Formula	Space group	System	Theory	Remark	Result	lab value
platinum gold nickel silicide PtAuNi<sub>2</sub>Si<sub>2</sub>	P3m1	-	DFT (PBEsol)	-	density of states within about 0.2 eV of the Fermi level 0.353 states/eV per atom	-
magnesium cadmium tin oxide MgCdSn<sub>2</sub>O<sub>6</sub>	R3	-	DFT (PBE)	-	density 6.205 g/cm³; mean distance to the nearest neighbour 2.094 Å; lattice constant a 5.455 Å; lattice constant c 14.65 Å; mean distance from the Mg site to its 6 nearest neighbours 2.169 Å	-
Ge3 Si7 W5	Fmm2	ε_[100] = -1%, uniaxial	PET-MAD-S 1.6 (machine-learned potential)	-	volume 13.7 Å³/atom	-
h-BN	-	external pressure of 6 GPa	GW (G₀W₀@LDA)	-	theoretical band gap 4.17 eV	BN (hexagonal, P63/mmc) at ambient pressure: band gap = 6.4 eV (approximate)
rock-salt HfN	Fm-3m	-	DFT (PBE)	without LO-TO splitting	highest zone-center phonon 486 cm-1	-
CdZnSn2O6	R3	-	DFT-LDA	-	theoretical smallest direct gap 0.994 eV	-
Ce-Pt-Bi compound CePtBi	F-43m	-	DFT (PBE)	-	volume 27.1 Å³/atom	-
Mo1 Re1 S3 Se1	Pm	-	DFT-LDA	doubtful: it includes the strain energy of another functional's geometry	formation energy -0.71 eV/atom	-
VSnSe4	-	sheet	DFT (PBE)	-	density of states within about 0.2 eV of the Fermi level 0.370 states/eV per atom	-
SiO2	P6522	+0.75% uniaxial strain along [0001]	non-SCC DFTB (tight binding)	-	volume 17.3 Å³/atom	unstrained SiO2 (P3221): volume = 12.56 Å³/atom (diffraction)
zincblende ZnO	-	-	DFT (PBE)	-	shear modulus (Hill average) 39.50 GPa; Young's modulus (Hill average) 107.4 GPa; elastic constant C11 153.7 GPa; elastic constant C12 114.2 GPa; elastic constant C44 62.66 GPa	ZnO (hexagonal, P63mc): Young's modulus = 122 GPa (293 K, polycrystal average from single-crystal data); ZnO (zincite, P63mc): shear modulus = 44.2 GPa (polycrystal, 298 K, 99% dense, ultrasonic interferometry)
cerium oxide CeO	R3m	external pressure of 6 GPa	DFT (PBEsol)	not the ground state	largest spin moment on one atom 0.739 μB	-
Ge1 S4 Sn1	I-4	ε_[100] = +2.4%, uniaxial	DFT (PBEsol)	-	lattice constant c 9.206 Å; density 3.426 g/cm³; mean distance to the nearest neighbour 2.255 Å; shortest distance from S to its first shell of neighbours 2.222 Å; longest distance from S to its first shell of neighbours 2.420 Å; mean transverse strain -0.422 %	-
Cl1 I1 Tl2	Amm2	ε_[100] = -1.5%, uniaxial	MACE-MPA-0 (machine-learned potential)	without LO-TO splitting	highest zone-center phonon 118 cm-1	-
B1 Li1 O4 Pb1	I-4	-	r2SCAN meta-GGA	-	electron effective mass 0.61 m_e	-
hafnium tungsten oxide HfWO<sub>5</sub>	I4mm	-	PET-OMAD-S (machine-learned potential)	-	volume 19.2 Å³/atom	-
O1 Sr2 Te1	R-3m	-	PBE0@PBE	-	theoretical band gap 2.48 eV	-
wolframite-type ScTaO<sub>4</sub>	P2/c	under uniaxial strain of +3% in the [001] direction, other dimensions fixed	r2SCAN meta-GGA	doubtful	electron effective mass 1.78 m_e	-
6H-SiC	P63mc	-	HSE06 hybrid DFT	-	theoretical band gap 2.97 eV	band gap = 2.86 eV (6H, 300 K)
Hg2 S1 Se1	Cm	+0.8% (010) biaxial strain	Stillinger-Weber (force field)	-	volume 26.8 Å³/atom	-
Pb3 Se2 Te1	P-3m1	+1.5% (0001) biaxial strain	MACE-MPA-0 (machine-learned potential)	-	lowest optical phonon at the zone centre (negative if imaginary) 20.39 cm⁻¹	-
hafnium niobium nitride HfNb<sub>5</sub>N<sub>6</sub>	P-6m2	-	r2SCAN meta-GGA	-	density of states within about 0.4 eV of the Fermi level 0.228 states/eV per atom	-
hafnium titanium oxide HfTiO<sub>4</sub>	I-4m2	+2.4% (001) biaxial strain	GW (G₀W₀@PBE)	-	theoretical smallest direct gap 4.130 eV	-
Pb1 Se1 Te1 Zn1	R3m	-	r2SCAN meta-GGA	-	lowest optical phonon at the zone centre (negative if imaginary) 24.13 cm⁻¹	-